compound  symmetry  system  experiment  method  remark  result
Si₃CGe₂  No. 119  -  -  PET-OMat-S (machine-learned potential)  -  mean atomic volume 17.4 Å3/atom
ordered Mg₀.₅Hg₀.₅Se  No. 156  (112̄0) facet, 8.5 Å thin film  -  MACE-MPA-0 (machine-learned potential)  -  surface energy per unit area 0.25 J/m²
Si7P  R-3m  close pair  -  r2SCAN meta-GGA  doubtful  energy of the pair relative to the two isolated defects 0.018 eV
Ga3AlAs3Sb  P3m1  (11-20) surface, 4.1 Å film  -  PBE+D4  -  conduction band minimum below the vacuum level 3.59 eV
molybdenum monophosphide (MoP)  No. 194  (101̄0) facet, 11.1 Å thin film  bulk MoP (P-6m2): band gap = 0 eV (a metal, no gap)  PW91  -  calculated E_g 0.00 eV
zinc telluride (ZnTe)  No. 181  (101̄0) facet, 13.5 Å thin film  ZnTe (zincblende, F-43m): electron affinity = 3.53 eV  GGA-PBE  -  conduction band minimum below the vacuum level 4.04 eV
lithium nitrate (LiNO₃)  No. 167  -  a = 4.692, c = 15.215 Å (single crystal, single-crystal X-ray diffraction)  GGA-PBEsol  -  lattice parameter along the a axis 4.688 Å; c 14.89 Å
RuTiO₄  No. 65  (100) facet, 6.5 Å thin film  -  r2SCAN+D3(BJ)  -  surface energy per unit area 1.15 J/m²
ordered Sn₀.₈Ge₀.₂S₀.₆Te₀.₄  No. 8  neutral Geᵢ center, 30 atoms per supercell  -  r2SCAN meta-GGA  -  calculated E_LUMO − E_HOMO 0.000 eV
TlGaTeSe  Ima2  -  -  PW91  doubtful: the gap is so narrow that the bands may be inverted  direction-averaged hole mass m_h (harmonic mean) 0.372 m0
ZrNbN₂  No. 187  (112̄0) facet, 6.1 Å thin film  -  GGA-PBEsol  -  work function Φ 3.81 eV
ReVSeS₃  -  2D sheet  -  DFT-LDA  doubtful  VBM depth below vacuum 5.45 eV